hexagonal LaI3 (space group P6_3/m, No. 176) was studied in DFT (PBE), where its calculated band-gap energy equals 2.07 eV. Measurements on LaI3 (Cmcm) find a band gap of 3.3 eV. Within DFT (PBEsol), tetragonal MgAg2GeTe4 (space group I-4, No. 82) ((001) biaxial strain, ε = -0.8%) is found to have a calculated band-gap energy of 0.26 eV. Zn2TeSe (space group P-4m2) (+0.5% biaxial strain in the (100) plane) was studied in mBJ, where its calculated band-gap energy equals 2.09 eV. Experiment gives unstrained ZnSe0.5Te0.5 (alloy, F-43m) a band gap of 2.12 eV. trigonal Al4GaB7N12 (space group P3m1, No. 156) was studied in DFT (PBEsol), where its calculated band-gap energy equals 2.74 eV. Within HSE03, orthorhombic NaMgF3 (space group Pnma, No. 62) is found to have a calculated band-gap energy of 8.97 eV. rhombohedral La2MnFeO6 (space group R-3, No. 148) (ε_[0001] = +2%, uniaxial) was studied in rSCAN (remark: not the ground state), where its calculated band-gap energy equals 0.00 eV. monoclinic PtNi3Ge2Si2 (space group Pm, No. 6) ((001) biaxial strain, ε = +3%) was studied in DFT (PBEsol), where its calculated band-gap energy equals 0.00 eV. tetragonal CaTiO3 (space group I4/mcm, No. 140) ((001) biaxial strain, ε = +2%) was studied in PBE+rVV10L, where its calculated band-gap energy equals 2.16 eV. As measured, unstrained CaTiO3 (perovskite) has a band gap of 3.5 eV (approximate value).